DFT results

compound & symmetry & case & theory & volume [Å³ per atom] & measured \\
\hline
Ba₄Zn₂PNAs₂ & Pm & -0.5% (001) biaxial strain & PBEsol & 27.6 & - \\
HfSiO₄ (hafnium orthosilicate) & Cmmm & +2.4% (010) biaxial strain & MACE-MPA-0 (machine-learned potential) & 10.6 & unstrained HfSiO4 (I41/amd): volume = 10.73 Å³/atom (diffraction) \\